Calculated properties

orthorhombic Co₂Mn₂Th₃Si₄ (space group Immm) by r2SCAN => maximum atomic magnetic moment μ_max 3.53 μB, spontaneous magnetization 0.00 T, magnitude of the spin polarization at the Fermi level 0.0 %, E(lowest non-FM order) − E(FM) -129 meV per magnetic atom
AlB2-type CrB₂ by PBE => maximum atomic magnetic moment μ_max 1.19 μB, spontaneous magnetization 0.00 T, magnitude of the spin polarization at the Fermi level 0.0 %, E(lowest non-FM order) − E(FM) -45 meV per magnetic atom [experiment: ordered moment = 0.5 μB (for Cr, in a cycloidal order, by neutron scattering, on a very thin sample)]
CrVF6 (space group R-3) by r2SCAN+U => maximum atomic magnetic moment μ_max 2.43 μB, spontaneous magnetization 0.61 T, E(lowest non-FM order) − E(FM) 2 meV per magnetic atom
perovskite MnCaO₃ (space group Pnma) by r2SCAN+U => maximum atomic magnetic moment μ_max 2.53 μB, spontaneous magnetization 0.00 T, E(lowest non-FM order) − E(FM) -20 meV per magnetic atom [experiment: ordered moment = 2.6 μB (for Mn)]
orthorhombic AgCsPO₄ (space group Cmme) by r2SCAN => maximum atomic magnetic moment μ_max 0.37 μB, spontaneous magnetization 0.00 T, E(lowest non-FM order) − E(FM) -56 meV per magnetic atom
alpha-USi₂ by r2SCAN => maximum atomic magnetic moment μ_max 2.13 μB, spontaneous magnetization 0.00 T, magnitude of the spin polarization at the Fermi level 0.0 %, E(lowest non-FM order) − E(FM) -16 meV per magnetic atom
hexagonal AlUSi (space group P6̄m2) by r2SCAN => maximum atomic magnetic moment μ_max 2.43 μB, spontaneous magnetization 0.00 T, magnitude of the spin polarization at the Fermi level 0.0 %, E(lowest non-FM order) − E(FM) -28 meV per magnetic atom
rhombohedral Cr₂BPS₆ (space group R3) by PBE => maximum atomic magnetic moment μ_max 2.50 μB, spontaneous magnetization 0.00 T, E(lowest non-FM order) − E(FM) -130 meV per magnetic atom